DFT results

## K₂Hg (space group P6₃/mmc), (112̄0) facet
r²SCAN+rVV10 results
surface formation energy: 0.1 J m⁻²

## Sm₃Co₂Ge₃ (space group Cmcm)
r²SCAN results
cell volume per atom: 20 A^3/atom

## GeSb₄Se₇ (space group P3̄m1)
vdW-DF-cx results
ΔHf: -0.3 eV atom⁻¹

## cavoite (CaV₃O₇)
r²SCAN+U results
cell volume per atom: 13 A^3/atom
experiment: volume 13.02 Å³/atom (262 K, diffraction)

## α-zinc(II) chloride
HSE06 results
ΔHf: -1.3 eV atom⁻¹
experiment: formation enthalpy -415.3 kJ/mol (α, 298 K)

## KBaCu3O6 (space group Immm)
r²SCAN+U results
cell volume per atom: 16 A^3/atom

## La₂CuO₂(O₂)₂ (space group P1̄), (100) facet
r²SCAN+U+rVV10 results
remark: may be polar
surface formation energy: 1.1 J m⁻²

## Pd₂Sc₂Se₃ (space group R3̄m)
HSE06 results
theoretical smallest direct gap: 1.33 eV
theoretical fundamental gap including spin–orbit effects: 1.04 eV

## Na₇Li (space group Fm3̄m)
r²SCAN results
ΔHf: 0.0 eV atom⁻¹

## Ti13Ir8Sn3O3 (space group R-3m)
r²SCAN results
mass density: 10.46 g/cm³
decomposition energy ΔEd (compound minus competing phases): 89 meV/atom
cohesive energy per atom: 6.22 eV atom⁻¹
electronic density of states at the Fermi level N(EF): 0.78 per eV per atom

## Ta₆V₁₃WS₃₈ (space group P3̄)
r²SCAN results
ΔHf: -1.1 eV atom⁻¹

## Co3IrSi2P2 (space group P21), (100) surface, no spin
r²SCAN results
surface formation energy: 2.1 J m⁻²

## AgMgPS₄ (space group Pna2₁)
r²SCAN results
magnetic moment per atom: 0.0 Bohr magnetons per atom

## CuMg₁₃HfTaMo₄N₂₀ (space group P2₁)
r²SCAN results
magnetic moment per atom: 0.0 Bohr magnetons per atom

## Ir₃O₇ (space group C2/c)
r²SCAN results
compression modulus: 218 GPa

## Ba2NdAg2 (space group P4/mbm)
PBEsol results
ΔHf: -0.1 eV atom⁻¹